DFT results

Task: estimate the r2SCAN result for TiSi3O8 in P3m1.
Answer: volume per atom 18.6 Å³ per atom

Task: estimate the PBEsol result for a thin film exposing the (110) face of CoSi₂ (about 11 Å thick, with Pt for the outermost Si).
Answer: average nearest-neighbor distance ⟨dNN⟩ 2.274 Å, vertical distance between the top and bottom atoms 9.567 Å and separation between a replacement atom and the closest atom in the rest of the thin film 2.345 Å

Task: estimate the PBEsol result for substitutional O on the N site in AuCa₂N in No. 11 (1 in 8) (remark: doubtful).
Answer: ΔE_sub -4.30 eV

Task: estimate the PBE result for a neutral missing N atom (next to 2 In and 4 Y) in In₂ScYN₄ in No. 123 (32-atom cell, from the pure elements) (remark: doubtful: it includes the strain energy of another functional's geometry).
Answer: E_f 2.02 eV

Q: What does r2SCAN give for CdZn₃Mg₂O₆ in No. 8?
A: The direction-averaged hole mass mh (harmonic mean) is 0.786 m₀ and the mixing energy relative to MgZn₂O₃ and MgCd₂O₃ in the Cm structure is 13.89 meV atom⁻¹.

Task: estimate the PBEsol result for substitutional F on the O site (next to 2 Ta) in TaYO₄ in No. 4 (12.5% F).
Answer: a-axis lattice constant 5.237 Å, b lattice parameter 5.215 Å, unit cell dimension c 5.386 Å, avg. dopant–NN distance (2 neighbors) 2.224 Å and per-atom volume change ΔV/V0 3.068 %

Q: What does HSEsol give for the (11-20) surface of pilsenite (Bi₄Te₃) (6.7 Å film) (remark: doubtful: the step to a band edge, which was taken from another method's bands, may not hold here)?
A: The calculated Eg is 0.00 eV.

Task: estimate the PBEsol result for a neutral missing Li atom (site 1 of 2) in NbTaLi₂O₆ in No. 146 (40-atom cell).
Answer: total spin moment per cell 1 μ_B and maximum atom-resolved spin moment 0.113 μ_B

Task: estimate the PBE result for TiAu₂MgGe₂ (11-20) in No. 160 (6.4 Å film).
Answer: EA 4.23 eV

Q: What does WC give for Pd₃PtGe₂Si₂ in No. 6?
A: The density of states within about 0.4 eV of the Fermi energy is 0.269 states/eV per atom.

Q: What does r2SCAN give for ordered Mg₀.₅Zn₀.₅Te (11-20) in No. 160 (11.0 Å film)?
A: The EA is 3.26 eV.

Task: estimate the r2SCAN+rVV10 result for CdI₂ in No. 160 (remark: doubtful: it includes the strain energy of another functional's geometry).
Answer: formation energy -0.96 eV atom⁻¹
As measured, CdI2 (phase not stated) has a formation enthalpy of -48.4 kcal/mol (298 K).

Q: What does PBE+D3(BJ)+SOC give for the (111) surface of antifluorite Li2Te in Fm-3m (11.2 Å film)?
A: The ionization potential (IP) is 4.20 eV.

Task: estimate the SevenNet-l3i5 (machine-learned potential) result for ordered CoSi₀.₂₅Ge₀.₇₅ (010) in No. 8 (7.3 Å film).
Answer: γ_surf 1.34 J m⁻²

Task: estimate the MACE-MPA-0 (machine-learned potential) result for La substituting for Ba in BaScGeH in P-6m2 (1 in 8).
Answer: ΔE_sub -0.49 eV

Q: What does PBEsol give for ordered Ga₀.₅Al₁.₅O₃ (11-20) in No. 148 (4.8 Å film)?
A: The γ_surf is 1.42 J m⁻².

Task: estimate the PBE result for bcc Au (110) (4.7 Å film).
Answer: workfunction 5.35 eV
Experiment gives Au (fcc, Fm-3m) a work function of 5.2 eV (single crystal, (110) face).

Q: What does GLLB-SC give for SnPbSTe (11-20) in No. 160 (8.8 Å film)?
A: The calculated lowest direct bandgap is 2.048 eV.

Q: What does PBEsol give for ordered Cd₀.₈Hg₀.₂Se in No. 44?
A: The volume per atom is 28.4 Å³ per atom.

Task: estimate the PBEsol result for CoMnGe₂ (100) in No. 12 (5.5 Å film).
Answer: average nearest-neighbor distance ⟨dNN⟩ 2.408 Å, height difference between the highest and lowest nuclei in the film 4.493 Å and minimum distance between any two atoms 2.390 Å

Task: estimate the r2SCAN result for substitutional S on the P site in filled skutterudite Fe₄LaP₁₂ (1 in 24) (remark: doubtful).
Answer: density of states within about 0.4 eV of the Fermi energy 0.168 states/eV per atom

Task: estimate the PBE+D3(BJ) result for a sheet of Sn2SeS3 in P-3m1 (1 layer).
Answer: ionization potential (IP) 6.46 eV

Q: What does r2SCAN0+D4 give for substitutional S on the N site (3-fold site) in MgSiN₂ in No. 156 (1 in 18) (remark: doubtful)?
A: The total spin moment per cell is 0.250 μ_B and the maximum atom-resolved spin moment is 0.005 μ_B.

Task: estimate the SCAN result for Cd₆Te₅Se (10-10) in No. 157 (6.9 Å film).
Answer: ionization potential (IP) 5.77 eV

Q: What does GFN1-xTB (tight binding) give for zinc-blende GaP?
A: The volume per atom is 22.5 Å³ per atom.
In the lab, it shows a volume of 20.24 Å³/atom (diffraction).

Q: What does PBE give for TaAsP in P2/m?
A: The formation energy is -0.56 eV atom⁻¹.

Q: What does LAK give for a neutral Bi-on-Te antisite (site 7 of 9) in a sheet of Bi₅SbTe₉ (30-atom cell, from the pure elements) (remark: doubtful: it includes the strain energy of another functional's geometry)?
A: The E_f is 1.14 eV.

Task: estimate the PBEsol result for the (001) surface of rock-salt ScBi in Fm-3m (15.0 Å film).
Answer: density of states within about 0.2 eV of the Fermi energy 0.196 states/eV per atom

Q: What does HSE06 give for a neutral As-on-P antisite in In2PAs in P-4m2 (32-atom cell)?
A: The calculated width of the largest electronic gap close to EF is 1.012 eV and the calculated highest occupied to lowest unoccupied eigenvalue gap is 1.012 eV.

Task: estimate the r2SCAN result for a 2D sheet of 3R-MoS₂ (3 layers) (remark: doubtful).
Answer: EA 4.38 eV
Experiment gives MoS2 (P63/mmc) an electron affinity of 4 eV.

Task: estimate the PBEsol result for ordered Ga₀.₅Al₀.₅N (100) in No. 115 (14.1 Å film).
Answer: ionization potential (IP) 5.73 eV

Q: What does LDA give for PdCoFe₂ (110) in No. 123 (3.8 Å film)?
A: The density of states within about 0.2 eV of the Fermi energy is 0.836 states/eV per atom, the spin polarisation near the Fermi level is -58.74 % and the maximum atom-resolved spin moment is 2.812 μ_B.